DFT results

formula & symmetry & method & volume [Å³/atom] & measured \\
\hline
monoclinic InMnNa₂Se₄ & P2/m, monoclinic & DFT (r2SCAN) & 22.8 & - \\
cubic Br₆TiTl₂ & Fm-3m, cubic & r2SCAN+rVV10 & 29.6 & - \\
Ba2Cu2TeSF2 & P4mm & DFT (r2SCAN) & 21.1 & - \\
monoclinic Br₃Ir₂La₆Ru & C2/m, monoclinic & r2SCAN+rVV10 & 29.2 & - \\
tetragonal Pt₈V & I4/mmm, tetragonal & DFT (r2SCAN) & 15.0 & - \\
ScPt3Si2 & C2/m & DFT (r2SCAN) & 16.0 & - \\
orthorhombic GeRh₅Ta₂ & Pbam, orthorhombic & DFT (r2SCAN) & 14.6 & - \\
triclinic Cr₃Fe₃Li₄O₁₆Sn₂ & P1, triclinic & r2SCAN+U & 10.3 & - \\
monoclinic BaPbS₄Si & P2₁/m, monoclinic & r2SCAN+rVV10 & 25.4 & - \\
orthorhombic Cl₆Cs₃I & Pbam, orthorhombic & r2SCAN+rVV10 & 35.4 & - \\
monoclinic BiRh₂Se₂ & P2₁/m, monoclinic & DFT (r2SCAN) & 21.1 & - \\
orthorhombic AlCuF₆K & Pnma, orthorhombic & r2SCAN+U & 12.7 & - \\
cubic La₇Sn & Fm-3m, cubic & DFT (r2SCAN) & 33.9 & - \\
Remeika phase Rh₄Sm₃Sn₁₃ & - & DFT (r2SCAN) & 22.9 & volume = 22.51 Å³/atom (diffraction) \\
Cs2KMn2Cl7 & I4/mmm & r2SCAN+U+rVV10 & 28.5 & - \\
tetragonal CaCu₂Y₂ & P4/mbm, tetragonal & DFT (r2SCAN) & 24.3 & - \\
tetragonal YCmV₂O₈ & I-4m2, tetragonal & DFT (r2SCAN) & 13.8 & - \\
orthorhombic Ga₂La₃Ni₃ & Cmcm, orthorhombic & DFT (r2SCAN) & 20.6 & - \\
hexagonal Cu₃Sb₄V₂ & P6₃/mmc, hexagonal & DFT (r2SCAN) & 18.6 & - \\
monoclinic CdO₄Tc & C2/c, monoclinic & DFT (r2SCAN) & 12.2 & - \\
cubic AgPt₆Sb & Fm-3m, cubic & DFT (r2SCAN) & 16.1 & - \\
orthorhombic CoHfY₂ & Pnma, orthorhombic & DFT (r2SCAN) & 23.6 & - \\
orthorhombic Al₅CrFe₆ & Cmmm, orthorhombic & DFT (r2SCAN) & 12.5 & - \\
trigonal O₉ScSr₃Ta₂ & P-3m1, trigonal & DFT (r2SCAN) & 13.2 & - \\
rhombohedral C₁₉H₉F₆O₃P & R-3c, rhombohedral & r2SCAN+rVV10 & 10.2 & - \\
Rb3PuF6 & C2 & DFT (r2SCAN) & 21.9 & - \\
orthorhombic AuPt₆Zn₅ & Immm, orthorhombic & DFT (r2SCAN) & 14.6 & - \\
tetragonal AgAs₄Ba₂Cu₃ & P-4m2, tetragonal & DFT (r2SCAN) & 20.8 & - \\
monoclinic N₆Na₃TiU₂ & C2/m, monoclinic & DFT (r2SCAN) & 13.5 & - \\
tetragonal InPd₂Pt₉ & P4/mmm, tetragonal & DFT (r2SCAN) & 15.5 & - \\
orthorhombic CoFeNiTa & Pmmm, orthorhombic & DFT (r2SCAN) & 12.2 & - \\
rhombohedral Ge₅Mg₉ & R-3, rhombohedral & DFT (r2SCAN) & 20.0 & - \\